Q: What does PET-MAD-S 1.6 (machine-learned potential) give for F6 K3 Zn1 in P-1 (-1.5% biaxial strain in the (001) plane) (remark: without LO-TO splitting)?
A: The top zone-centre optical mode is 486 cm⁻¹.

Task: estimate the HSE06 hybrid DFT result for La1 Li1 S2 in P-3m1.
Answer: mass density 3.659 g/cm^3, average nearest-neighbor distance 2.875 angstrom, cell length a 4.059 angstrom, unit-cell parameter c 6.679 angstrom and mean distance between the lanthanum site and the 6 closest atoms 2.883 angstrom

Q: What does HSE06 hybrid DFT give for ordered Mg<sub>0.5</sub>Zn<sub>0.5</sub>Se<sub>0.5</sub>S<sub>0.5</sub> in Pna2<sub>1</sub>?
A: The energy of mixing ΔE<sub>mix</sub> (reference states: MgZnS<sub>2</sub> and MgZnSe<sub>2</sub>, both in space group Pna21) is 1.002 meV/atom.

Q: What does r2SCAN meta-GGA give for Y6AsPSe4 in C2/m?
A: The mass density is 5.530 g/cm^3, the average nearest-neighbor distance is 2.836 angstrom, the cell length a is 21.20 angstrom, the b is 4.067 angstrom, the unit-cell parameter c is 7.054 angstrom and the cell angle beta (conventional cell) is 109.4 °.

Task: estimate the GGA-PBEsol result for Co1 In1 Ti2 in F-43m.
Answer: atomic volume 15.3 Å³ per atom

Q: What does B3LYP give for ordered Cd<sub>0.25</sub>Zn<sub>0.75</sub>S in Amm2 (-1.6% biaxial strain in the (001) plane)?
A: The calculated minimum vertical band gap is 3.112 eV.
When Cd0.25Zn0.75S (alloy, P63mc) is measured, the band gap is 3.2 eV (film, optical absorption).

Q: What does GGA-PBEsol give for Hf1 Pd2 Si1 in P6<sub>3</sub>/mmc?
A: The incompressibility is 187 GPa.

Task: estimate the GGA-PBEsol result for Bi2 Se6 Sn3 in P-31m.
Answer: incompressibility 41 GPa